Simulation summary

With r2SCAN, we obtain for the (001) surface of LiNb3O8 (space group P21/c) an ionization energy of 8.82 eV.

With r2SCAN, we obtain for a Pb2UO10P2(010) slab (space group No. 2) an ionization energy of 6.77 eV.

With r2SCAN+rVV10, we obtain for the (110) surface of zinc-blende CdTe (space group F-43m) an ionization energy of 5.52 eV. Experiment gives the (110) surface of CdTe (F-43m) an ionisation energy of 5.78 eV ((110) face).

Calculations on the (001) surface of Tb2ZrSe5 (space group Pnma) with r2SCAN (remark: 4f levels left out) yield an ionization energy of 5.96 eV.

Calculations on a Mo3Sr2O8(11-20) slab (space group No. 186) with r2SCAN+U yield an ionization energy of 4.11 eV.

Calculations on a stannite SnCoCu2S4(001) slab with r2SCAN yield an ionization energy of 5.29 eV.

With r2SCAN+rVV10, we obtain for the (112) surface of CuAu-ordered InGaP2 (space group P-4m2) an ionization energy of 5.47 eV.

Calculations on a GeSiSe3(100) slab (space group No. 14) with r2SCAN+D4 yield an ionization energy of 5.56 eV.

With r2SCAN, we obtain for a RbYTe2O6(101) slab (space group No. 62) an ionization energy of 5.31 eV.

With r2SCAN+rVV10, we obtain for a BeZn3S4(102) slab (space group No. 121) an ionization energy of 6.45 eV.

Calculations on the (20-1) surface of La2SiO5 (space group C2/c) with r2SCAN+rVV10 yield an ionization energy of 6.15 eV.

With r2SCAN+rVV10, we obtain for a ScRbF4(010) slab (space group No. 63) an ionization energy of 7.30 eV.

Calculations on a Ga4ZnAs4S(11-20) slab (space group No. 160) with r2SCAN+rVV10 yield an ionization energy of 5.28 eV.

Calculations on an orthorhombic GeS(100) slab (space group No. 62) with r2SCAN+rVV10 yield an ionization energy of 5.07 eV. In the lab, GeS (orthorhombic (GeS-type, Pnma)) shows an ionisation energy of 5.7 eV (photoemission).

Calculations on a ZnCu2GeSe2S2(010) slab (space group No. 31) with r2SCAN yield an ionization energy of 5.01 eV.

Calculations on a BiAl2P(110) slab (space group No. 122) with r2SCAN yield an ionization energy of 5.11 eV.

With r2SCAN+rVV10, we obtain for a normal spinel In2MgS4(100) slab an ionization energy of 6.14 eV.

Calculations on a BeZn2O3(010) slab (space group No. 36) with r2SCAN+rVV10 yield an ionization energy of 6.36 eV.

With r2SCAN, we obtain for a ScDyS3(121) slab (space group No. 62) (remark: 4f levels left out) an ionization energy of 6.18 eV.

With r2SCAN+U, we obtain for the (01-12) surface of mcconnellite (CrCuO2) an ionization energy of 5.15 eV.

Calculations on a Cu2BaTe2(210) slab (space group No. 62) with r2SCAN yield an ionization energy of 4.16 eV.

Calculations on the (100) surface of Hg4BeS5 (space group I-4) with r2SCAN+rVV10 yield an ionization energy of 5.80 eV.

Calculations on a CdHg2Te2Se(100) slab (space group No. 36) with r2SCAN yield an ionization energy of 5.48 eV.

With r2SCAN, we obtain for a scheelite-type LuAsO4(001) slab an ionization energy of 7.82 eV.